formula & symmetry & measured & functional & result \\
\hline
tetragonal Mg2ZnSe2Te & I-4m2, no. 119 & - & GLLB-SC & calculated band gap 2.94 eV \\
TiAl2 & Cmmm & a = 3.959, b = 12.094, c = 4.032 Å (diffraction, on the paper's own axes); TiAl2 (I41/amd): density = 3.512 g/cm³ (X-ray density) & GGA-PBEsol & lattice constant a 3.904 Å; lattice constant b 12.06 Å; lattice constant c 3.973 Å; density 3.616 g/cm³; mean distance to the nearest neighbour 2.713 Å \\